formula	symmetry	case	method	remark	result	expt.
orthorhombic strontium lutetium oxide (SrLu2O4)	Fddd, no. 70	-	HSE06	-	theoretical largest eigenvalue gap in the neighborhood of the Fermi level 4.923 eV; theoretical energy gap between occupied and unoccupied states 4.923 eV	-
monoclinic Be2 Hg5 Te7	Cm, no. 8	-	B1WC	-	theoretical largest eigenvalue gap in the neighborhood of the Fermi level 0.404 eV; theoretical energy gap between occupied and unoccupied states 0.404 eV	-
GdInO3	P63cm	Ag substituting for In, 1 in 6	HSE06	doubtful	theoretical largest eigenvalue gap in the neighborhood of the Fermi level 1.860 eV	-
sphalerite-type cadmium selenide	-	Ca_Cd defect, 1/16 substitution	LDA	-	theoretical largest eigenvalue gap in the neighborhood of the Fermi level 0.477 eV; theoretical energy gap between occupied and unoccupied states 0.477 eV	undoped CdSe (zincblende, F-43m): band gap 1.7 eV (300 K)
monoclinic F1 O3 Se1 Y1	P2_1/m, no. 11	As_O defect (3-fold site), doped with 8.33% arsenic	RS-DDH	doubtful	theoretical largest eigenvalue gap in the neighborhood of the Fermi level 3.239 eV	-
H1 I1 O1 Pb1	-	P_O defect in a sheet, doped with 16.7% phosphorus	PBEsol	doubtful	theoretical largest eigenvalue gap in the neighborhood of the Fermi level 1.053 eV	-
Tl2ZrBr6	C2/m	Pb substituting for Tl, 1 in 8	ωB97X	doubtful	theoretical largest eigenvalue gap in the neighborhood of the Fermi level 5.401 eV; theoretical energy gap between occupied and unoccupied states 5.401 eV	-
trigonal ordered Hg0.25Zn0.75Se	P3m1, no. 156	Vac_Se^{0} defect (site 2 of 4), 32 atoms/cell	DD-PBE0	-	theoretical largest eigenvalue gap in the neighborhood of the Fermi level 1.417 eV; theoretical energy gap between occupied and unoccupied states 1.417 eV	-
rhombohedral Al2 Ga1 In1 S6	R3, no. 146	Cd_Al defect (site 1 of 2), 1/6 substitution	HSE06	-	theoretical largest eigenvalue gap in the neighborhood of the Fermi level 2.123 eV; theoretical energy gap between occupied and unoccupied states 0.000 eV; M_tot per cell 0.999 Bohr magnetons; maximum spin magnetic moment on a single atom 0.102 Bohr magnetons	-
orthorhombic Al1 Ga3 N2 P2	Amm2, no. 38	Al_Ga^{0} defect (site 2 of 2), 32 atoms/cell	r2SCANh	-	theoretical largest eigenvalue gap in the neighborhood of the Fermi level 0.457 eV; theoretical energy gap between occupied and unoccupied states 0.457 eV	-
rhombohedral Ag1 C1 N1 O1	R-3, no. 148	As_N defect, 1/12 substitution	TPSS	doubtful	theoretical largest eigenvalue gap in the neighborhood of the Fermi level 1.497 eV	-
trigonal C23 Ge1 Si15 Zr9	P31m, no. 157	-	r2SCAN	-	theoretical largest eigenvalue gap in the neighborhood of the Fermi level 0.791 eV; theoretical energy gap between occupied and unoccupied states 0.791 eV	-
monoclinic ordered In0.75Al0.25As	Pm, no. 6	Vac_As^{0} defect (site 2 of 8), 32 atoms/cell	r2SCAN	-	theoretical largest eigenvalue gap in the neighborhood of the Fermi level 0.251 eV; theoretical energy gap between occupied and unoccupied states 0.000 eV	-
pyrochlore lanthanum zirconate	-	S_O defect (next to 4 La), 1/28 substitution	r2SCAN	-	theoretical largest eigenvalue gap in the neighborhood of the Fermi level 4.486 eV; theoretical energy gap between occupied and unoccupied states 4.486 eV	-
monoclinic Ba2 La1 Nb1 O6	C2/m, no. 12	Sc_Ba defect, 1/6 substitution	r2SCAN	-	theoretical largest eigenvalue gap in the neighborhood of the Fermi level 3.486 eV; theoretical energy gap between occupied and unoccupied states 0.000 eV	-
orthorhombic Br3 K1 Sr1	Cmcm, no. 63	Se_Br defect (next to 2 K and 2 Sr), 1/18 substitution	DD-PBE0	doubtful	theoretical largest eigenvalue gap in the neighborhood of the Fermi level 3.658 eV	-
tetragonal silver gallium sulfide	-	Cu_Ga defect, 1/8 substitution	HSE06	-	theoretical largest eigenvalue gap in the neighborhood of the Fermi level 1.665 eV; theoretical energy gap between occupied and unoccupied states 0.000 eV; M_tot per cell 2 Bohr magnetons; maximum spin magnetic moment on a single atom 0.440 Bohr magnetons	undoped AgGaS2 (I-42d): band gap 2.7 eV (300 K, thermal gap)
monoclinic ordered Ge0.6875Si0.3125	Cm, no. 8	-	r2SCAN+rVV10	-	theoretical largest eigenvalue gap in the neighborhood of the Fermi level 0.625 eV; theoretical energy gap between occupied and unoccupied states 0.625 eV	-
perovskite calcium hafnium sulfide	-	Zr_Hf defect, 1/8 substitution	DD-r2SCANH	-	theoretical largest eigenvalue gap in the neighborhood of the Fermi level 2.496 eV; theoretical energy gap between occupied and unoccupied states 2.496 eV	-
BaS	R-3m	under +0.8% of biaxial strain in the (111) plane	HSE12	-	theoretical largest eigenvalue gap in the neighborhood of the Fermi level 3.385 eV; theoretical energy gap between occupied and unoccupied states 3.385 eV	unstrained BaS (Fm-3m): band gap 4.0 eV
monoclinic Cd2 Pb1 Se4 Zn1	Cm, no. 8	-	HSE06	-	theoretical largest eigenvalue gap in the neighborhood of the Fermi level 0.943 eV; theoretical energy gap between occupied and unoccupied states 0.943 eV	-
monoclinic Se4 Te3	C2/m, no. 12	Se_Te^{0} defect (site 1 of 2), 35 atoms/cell	ωB97X	doubtful	theoretical largest eigenvalue gap in the neighborhood of the Fermi level 4.504 eV; theoretical energy gap between occupied and unoccupied states 4.504 eV	-
FeSi-type ruthenium monosilicide	-	-	r2SCAN	-	theoretical largest eigenvalue gap in the neighborhood of the Fermi level 0.295 eV; theoretical energy gap between occupied and unoccupied states 0.295 eV	band gap 0.26 eV (electrical transport)
Cs2InCl5	I4mm	neutral Cl vacancy (5-fold site), 32-atom cell	DD-r2SCANH	doubtful	theoretical largest eigenvalue gap in the neighborhood of the Fermi level 3.507 eV	-
beta-yttrium disilicate	-	-	HSE12	-	theoretical largest eigenvalue gap in the neighborhood of the Fermi level 7.144 eV; theoretical energy gap between occupied and unoccupied states 7.144 eV	-
In7GaSe6S2	P3m1	-	HSE06+D3(BJ)	-	theoretical largest eigenvalue gap in the neighborhood of the Fermi level 1.240 eV; theoretical energy gap between occupied and unoccupied states 1.240 eV	-
trigonal Hg1 Pb1 S1 Se1	P3m1, no. 156	Ga_Pb defect, 1/9 substitution	MS-B86bl	-	theoretical largest eigenvalue gap in the neighborhood of the Fermi level 0.870 eV; theoretical energy gap between occupied and unoccupied states 0.000 eV	-
rhombohedral Br2 Cs1 Tl1	R-3m, no. 166	Te_Br defect, 1/14 substitution	r2SCAN+rVV10	-	theoretical largest eigenvalue gap in the neighborhood of the Fermi level 2.576 eV; theoretical energy gap between occupied and unoccupied states 0.000 eV	-
orthorhombic Nb1 O5 V1	Pnma, no. 62	In_V defect, 1/4 substitution	HSE06	-	theoretical largest eigenvalue gap in the neighborhood of the Fermi level 1.282 eV; theoretical energy gap between occupied and unoccupied states 1.275 eV; maximum spin magnetic moment on a single atom 0.759 Bohr magnetons	-
Zn2GaNO2	Cmc21	Cd substituting for Ga, 1 in 6	HSE06	-	theoretical largest eigenvalue gap in the neighborhood of the Fermi level 1.004 eV; theoretical energy gap between occupied and unoccupied states 0.830 eV; M_tot per cell 1 Bohr magnetons; maximum spin magnetic moment on a single atom 0.366 Bohr magnetons	-
SnGe2Si3N8	R3m	-	mBEEF	-	theoretical largest eigenvalue gap in the neighborhood of the Fermi level 2.844 eV; theoretical energy gap between occupied and unoccupied states 2.844 eV	-
tetragonal Cs3 H5 Pd1	P4/mbm, no. 127	-	HSE06	-	theoretical largest eigenvalue gap in the neighborhood of the Fermi level 3.172 eV; theoretical energy gap between occupied and unoccupied states 3.172 eV	-